zinc-blende indium bismuthide | DFT (LDA) (remark: doubtful) | DOS near E$_{F}$ (about ±0.2 eV): 0.095 states/eV per atom
CoRu (Pm-3m) | DFT-PBEsol | DOS near E$_{F}$ (about ±0.2 eV): 1.676 states/eV per atom | average band velocity magnitude at E$_{F}$: 3.194 10⁵ m/s | DOS spin polarization near E$_{F}$: -51.72 % | maximum local spin moment: 1.329 μ_B | ΔE relative to Pm: 184.5 meV atom⁻¹
CoPt (P-6m2), on the lattice of CoCu | WC | DOS near E$_{F}$ (about ±0.2 eV): 0.848 states/eV per atom | average band velocity magnitude at E$_{F}$: 4.500 10⁵ m/s | DOS spin polarization near E$_{F}$: -60.59 % | maximum local spin moment: 1.746 μ_B [experiment: unstrained CoPt (CuAuI type, P4/mmm): ordered moment = 1.6 μB (for Co, atomically ordered)]
MnP-type chromium monophosphide (Pnma), (100) in-plane biaxial strain of -4.5%, no out-of-plane cell relaxation | DFT-PBE | DOS near E$_{F}$ (about ±0.2 eV): 0.685 states/eV per atom | total energy per atom referenced to zero strain: 80.29 meV atom⁻¹ | direction-averaged in-plane stress σ$_{ip}$ (positive for tension): -26.43 GPa
WBC (P-6m2) | DFT-r2SCAN | DOS near E$_{F}$ (about ±0.2 eV): 0.448 states/eV per atom | average band velocity magnitude at E$_{F}$: 5.839 10⁵ m/s
InCu$_{2}$La (Fm-3m), -4.5% strain applied along the [111] axis | DFT (LDA) | DOS near E$_{F}$ (about ±0.2 eV): 0.362 states/eV per atom | average band velocity magnitude at E$_{F}$: 5.117 10⁵ m/s | total energy per atom referenced to zero strain: 11.06 meV atom⁻¹ | uniaxial stress (+ tensile, − compressive): -4.834 GPa
LiCoAs (P4/nmm) | MS2 | DOS near E$_{F}$ (about ±0.2 eV): 0.499 states/eV per atom
Hg (elemental mercury) (P6/mmm) | DFT-PBEsol | DOS near E$_{F}$ (about ±0.2 eV): 0.194 states/eV per atom | average band velocity magnitude at E$_{F}$: 11.37 10⁵ m/s
C40 tantalum disilicide, biaxially strained by -2.25% in the (11-20) plane | DFT-PBEsol | DOS near E$_{F}$ (about ±0.2 eV): 0.315 states/eV per atom | total energy per atom referenced to zero strain: 23.55 meV atom⁻¹ | direction-averaged in-plane stress σ$_{ip}$ (positive for tension): -12.26 GPa
VGe$_{3}$ (Pm-3n) | PW91 | DOS near E$_{F}$ (about ±0.2 eV): 0.571 states/eV per atom | maximum local spin moment: 1.532 μ_B
HfSi$_{2}$ (hafnium disilicide) (Fddd) | DFT (LDA) | DOS near E$_{F}$ (about ±0.2 eV): 0.298 states/eV per atom
AgSn2Sb2 (P-3m1), at 2 GPa | DFT (LDA) | DOS near E$_{F}$ (about ±0.2 eV): 0.499 states/eV per atom
ordered Sn$_{0.4}$Si$_{0.6}$ (Cm), biaxially strained by -1% in the (001) plane | DFT-PBE | DOS near E$_{F}$ (about ±0.2 eV): 0.070 states/eV per atom | total energy per atom referenced to zero strain: 2.063 meV atom⁻¹ | direction-averaged in-plane stress σ$_{ip}$ (positive for tension): -1.181 GPa
GeSb2Se4 (R-3m), -0.75% biaxial strain in the (0001) plane | DFT-PBE (remark: doubtful) | DOS near E$_{F}$ (about ±0.2 eV): 0.357 states/eV per atom
AlV$_{6}$P (Pm-3) | DFT-PBEsol | DOS near E$_{F}$ (about ±0.2 eV): 1.357 states/eV per atom
AuCoSi$_{2}$ (Pmn2$_{1}$) | DFT-PBEsol | DOS near E$_{F}$ (about ±0.2 eV): 0.350 states/eV per atom
VMoTa$_{2}$C$_{4}$ (C2/m), biaxially strained by -1% in the (001) plane | DFT-PBEsol | DOS near E$_{F}$ (about ±0.2 eV): 0.366 states/eV per atom | total energy per atom referenced to zero strain: 4.999 meV atom⁻¹ | direction-averaged in-plane stress σ$_{ip}$ (positive for tension): -7.369 GPa
Hf$_{2}$CSi (Pmmn) | DFT-PBEsol | DOS near E$_{F}$ (about ±0.2 eV): 0.254 states/eV per atom
β-molybdenum digermanide (I4/mmm), biaxially strained by +0.5% in the (001) plane | DFT (LDA) | DOS near E$_{F}$ (about ±0.2 eV): 0.273 states/eV per atom | average band velocity magnitude at E$_{F}$: 3.867 10⁵ m/s
Fe5Co3Pt2 (P4/mmm), on the lattice of Fe5Co3Ni2 | DFT (LDA) (remark: doubtful) | DOS near E$_{F}$ (about ±0.2 eV): 1.544 states/eV per atom | DOS spin polarization near E$_{F}$: -15.79 %
NiSBr, two-dimensional crystal, +3% uniaxial strain along the shortest lattice vector | revPBE | DOS near E$_{F}$ (about ±0.2 eV): 0.717 states/eV per atom | total energy per atom referenced to zero strain: 5.909 meV atom⁻¹ | uniaxial stress (tension positive): 2.127 N/m
simple cubic arsenic | r²SCAN+D3(BJ) | DOS near E$_{F}$ (about ±0.2 eV): 0.388 states/eV per atom
ordered YMg$_{1.5}$Zn$_{2.5}$ (Amm2) | optB88-vdW | DOS near E$_{F}$ (about ±0.2 eV): 0.557 states/eV per atom
Cu2CoSnS4 (I-42m) | DFT (LDA) | DOS near E$_{F}$ (about ±0.2 eV): 0.679 states/eV per atom | DOS spin polarization near E$_{F}$: -21.57 % | maximum local spin moment: 1.121 μ_B
TaHf$_{3}$C$_{4}$ (P4/mmm) | DFT (LDA) | DOS near E$_{F}$ (about ±0.2 eV): 0.188 states/eV per atom
HfTiSe2Te2 (P3m1) | DFT (LDA) (remark: doubtful) | DOS near E$_{F}$ (about ±0.2 eV): 0.294 states/eV per atom
ordered InSbSe$_{0.5}$S$_{0.5}$Te$_{2}$ (Imm2) | DFT-PBEsol | DOS near E$_{F}$ (about ±0.2 eV): 0.355 states/eV per atom
ilmenite (FeTiO$_{3}$) | DFT-PBE | DOS near E$_{F}$ (about ±0.2 eV): 0.395 states/eV per atom | DOS spin polarization near E$_{F}$: -100 % | maximum local spin moment: 3.499 μ_B [experiment: ordered moment = 4 μB (for Fe, approximate, neutron diffraction)]
L10 NiFe (P4/mmm) | DFT-r2SCAN | DOS near E$_{F}$ (about ±0.2 eV): 0.600 states/eV per atom | average band velocity magnitude at E$_{F}$: 5.250 10⁵ m/s | DOS spin polarization near E$_{F}$: -54.94 % | maximum local spin moment: 2.946 μ_B [experiment: NiFe (alloy, Fm-3m): ordered moment = 2.6 μB (for Fe, neutron diffuse scattering)]
Ni$_{2}$AuCoGe$_{4}$ (Pm) | DFT-r2SCAN | DOS near E$_{F}$ (about ±0.2 eV): 0.312 states/eV per atom
Ga$_{2}$NP (P3m1), biaxially strained by -1.5% in the (0001) plane | DFT-r2SCAN | DOS near E$_{F}$ (about ±0.2 eV): 0.072 states/eV per atom
Ni (Fm-3m), +1.6% uniaxial strain along [001], other dimensions held | RPBE | DOS near E$_{F}$ (about ±0.2 eV): 1.695 states/eV per atom | average band velocity magnitude at E$_{F}$: 2.759 10⁵ m/s | DOS spin polarization near E$_{F}$: -80.46 % | maximum local spin moment: 0.651 μ_B [experiment: unstrained Ni (fcc, Fm-3m): ordered moment = 0.6 μB (for Ni, 0 K, neutron diffraction)]